Computed values

| Compound | Space group | Case | Theory | Remark | Result | measured |
|---|---|---|---|---|---|---|
| Ru2Rh intermetallic | P-3m1, no. 164 | (10-10) slab, 9.3 Å thick layer | DFT (PBEsol) | - | surface energy 3.16 J/m² | - |
| AgInGa2 intermetallic | P4/mmm, no. 123 | neutral In_Ag center, supercell of 32 atoms | r²SCAN+D3(BJ) | - | density of states within about 0.4 eV of the Fermi level 0.341 states/eV per atom | - |
| Fe2Co5 | C2/m | - | PBEsol+DMFT | - | largest lasting moment of a d shell in the paramagnet 0.982 μB; largest instantaneous moment of a d shell 2.063 μB; mass enhancement of the quasiparticles 2.097 | - |
| Ag2Ga2GeO6 | C2/m, no. 12 | - | DFT (PBEsol) | - | hole mass (harmonic mean over directions) 1.818 m_e; shear modulus (Hill average) 37.03 GPa; Young's modulus (Hill average) 100.8 GPa; highest zone-centre vibration of the computed cell 651.2 cm⁻¹; Poisson's ratio (Hill average) 0.361; longitudinal speed of sound in a polycrystal 5.226 km/s | - |
| AlCoNiCu | Pmmm | - | HSE06 hybrid DFT | - | net magnetic moment 0.42 μB per atom | - |
| HfSn2S3Se3 | - | neutral S vacancy (next to 1 Hf and 2 Sn) in a sheet, 27-atom cell | DFT (PBEsol) | - | calculated widest gap near the Fermi level 0.526 eV; calculated gap between filled and empty levels 0.000 eV | - |
| Sn5S8Se2 | C2/m | - | PET-MAD-S 1.6+D3(BJ) (machine-learned potential) | - | bulk modulus 38 GPa | - |
| La2AgCu intermetallic | Pmn2_1, no. 31 | (010) slab, 15.0 Å thick layer | HSE12 | doubtful: it includes the strain energy of another functional's geometry | surface energy 0.95 J/m² | - |
| neptunium disilicide | C2/c, no. 15 | neutral V_Si center, supercell of 24 atoms | PBEsol+SOC | - | density of states within about 0.4 eV of the Fermi level 1.732 states/eV per atom; net spin moment of the cell 0.120 μB; largest spin moment on one atom 2.974 μB; largest orbital moment on one atom, in size 2.943 μB | - |
| Na3BrI2 | I4/mmm | (110) surface, 6.3 Å film | DFT (PBEsol) | - | electron affinity 2.25 eV | - |
| fergusonite lanthanum orthoniobate | - | - | HISS+SOC | - | calculated widest gap near the Fermi level 6.097 eV; calculated gap between filled and empty levels 6.097 eV | band gap = 4.35 eV (monoclinic fergusonite, powder, UV-vis diffuse reflectance) |
| wolframite-type gallium orthotantalate | P2/c, no. 13 | Fe_Ga center, on 1 of 4 sublattice sites | DFT (PBEsol) | - | calculated widest gap near the Fermi level 0.878 eV; calculated gap between filled and empty levels 0.878 eV | undoped GaTaO4 (P2/c): band gap = 4.61 eV (powder, diffuse reflectance) |
| NbMoPt14 | P4/mmm | neutral Pt vacancy (site 5 of 5), 32-atom cell | DFT (PBEsol) | - | density of states within about 0.4 eV of the Fermi level 0.887 states/eV per atom | - |
| Ti8InPbSn2 intermetallic | Imm2, no. 44 | - | PET-OMAD-S (machine-learned potential) | - | transverse speed of sound in a polycrystal 2.583 km/s; elastic Debye temperature 328.1 K | - |
| In2NP | P3m1, no. 156 | neutral V_In center (site 4 of 6), 36-atom supercell, elemental reference states | DFT (PBEsol) | doubtful | formation energy 4.26 eV | - |
| strontium platinum nickel antimonide Sr2PtNi3Sb4 | P-4m2, no. 115 | neutral V_Sb center (site 1 of 3), 30-atom supercell, elemental reference states | DFT (PBEsol) | - | formation energy 1.76 eV | - |
| Zn3Ga2Se6 | R3 | neutral Ga vacancy (site 1 of 2), 44-atom cell, from the pure elements | HSE06 hybrid DFT | doubtful: it includes the strain energy of another functional's geometry | formation energy 5.09 eV | - |
| Nb3WMo2 | Cmmm | (100) surface, 9.0 Å film | r²SCAN+SOC | doubtful: it includes the strain energy of another functional's geometry | surface energy 2.75 J/m² | - |
| Zr2Mo2SiGe | P2_1/m, no. 11 | - | DFT (PBEsol) | - | volume 16.8 Å³ per atom | - |
| ZnAlNO | Pca21 | C substituting for N, 1 in 8 | B1WC | - | calculated widest gap near the Fermi level 1.641 eV; calculated gap between filled and empty levels 1.641 eV; net spin moment of the cell 1 μB; largest spin moment on one atom 0.324 μB | - |
| platinum gallium sulfide PtGaS | P2_1, no. 4 | - | HSE06 hybrid DFT | - | calculated band gap 0.61 eV | - |
| Sc5Bi intermetallic | Cmmm, no. 65 | (100) slab, 4.5 Å thick layer | GAM | - | density of states within about 0.2 eV of the Fermi level 2.290 states/eV per atom | - |
| Ru2CoAgAl4 intermetallic | R-3m, no. 166 | neutral Ru_Ag center, 32-atom supercell, elemental reference states | PET-OMat-S (machine-learned potential) | - | formation energy -1.99 eV | - |
| hafnium tantalum niobium carbide Hf3Ta4NbC8 | P2/m, no. 10 | Si_C center (next to 3 Hf, 1 Nb and 2 Ta), on 1 of 16 sublattice sites | DFT (PBEsol) | - | density of states within about 0.4 eV of the Fermi level 0.291 states/eV per atom | - |
| MgPd7As2Te2 | I4/mmm, no. 139 | Ge_As center, on 1 of 4 sublattice sites | r2SCAN meta-GGA | - | density of states within about 0.4 eV of the Fermi level 0.400 states/eV per atom | - |
| Na4Se3S | P3m1, no. 156 | - | SevenNet-0 (machine-learned potential) | - | transverse speed of sound in a polycrystal 1.680 km/s; elastic Debye temperature 191.1 K | - |
| Ir2CoZn | R3m | - | DFT (PBEsol) | - | volume 13.1 Å³ per atom | - |
| PuSb | Fm-3m | - | DFT-LDA | - | volume 28.2 Å³ per atom | volume = 30.39 Å³/atom (diffraction) |
| TiMoS2Se2 | P3m1, no. 156 | P_S center (next to 3 Ti), on 1 of 8 sublattice sites | MGGAC | - | density of states within about 0.4 eV of the Fermi level 0.179 states/eV per atom | - |
| gold silver germanide Au5Ag4Ge | P4/mmm, no. 123 | (101) slab, 5.7 Å thick layer | r2SCAN meta-GGA | - | density of states within about 0.2 eV of the Fermi level 0.262 states/eV per atom | - |
| scandium indium aluminum nitride Sc4InAlN6 | Pmm2, no. 25 | neutral V_N center (site 2 of 6), 48-atom supercell, elemental reference states | HSE06 hybrid DFT | doubtful: it includes the strain energy of another functional's geometry | formation energy 4.17 eV | - |
| Fr2Se | Fm-3m | (110) surface, 8.9 Å film | HSE06 hybrid DFT | - | mean distance to the nearest neighbour 3.649 Å; distance between the film's outermost nuclei 6.118 Å; shortest distance between two atoms 3.617 Å | - |